DFT results

According to DFT (LDA), TeSe<sub>5</sub> (P1, #1) (remark: doubtful: it includes the strain energy of another functional's geometry) has an energy relative to the C2 order with 33% unlike pairs of -7.765 meV/atom. At the DFT-PBE level, LiMnO2 (C2/m) (at 10 GPa) shows a largest spin moment on one atom of 3.826 μB. In the lab, LiMnO2 (Pmmn) shows an ordered moment of 3.69 μB (for Mn, at 11 K, by neutron diffraction, on a powder). According to PBE+D3(BJ), Ru2Br3I3 (Amm2) (+1.6% biaxial strain in the (100) plane) has a volume of 29.5 Å³/atom. At the HSEsol level, a two-dimensional structure of HfPbSe<sub>2</sub>Te<sub>2</sub> (constrained to the HfSnSe<sub>2</sub>Te<sub>2</sub> lattice) (remark: doubtful: this k-mesh is coarse for a metal) shows a work function of 5.38 eV. At the SCAN level, ScInGaN<sub>3</sub> (P3m1, #156) (under biaxial strain of -1.6% in the (10-10) plane) (remark: doubtful) shows an electron effective mass of 0.42 m_e. According to DFT-PBE, TaVS<sub>2</sub> (R-3m, #166) has a density of states within about 0.2 eV of the Fermi level of 1.024 states/eV per atom, a mean Fermi velocity of 3.299 10⁵ m/s, a spin polarisation near the Fermi level of 1.58 % and a largest spin moment on one atom of 0.445 μB. According to WC, Cs<sub>3</sub>Cl<sub>2</sub>Br (Immm, #71) has a shear modulus (Hill average) of 6.69 GPa and a Young's modulus (Hill average) of 17.29 GPa. At the DFT-r2SCAN level, MgSc<sub>2</sub>O<sub>4</sub> (Fd-3m, #227) shows a hole mass (harmonic mean over directions) of 1.186 m_e.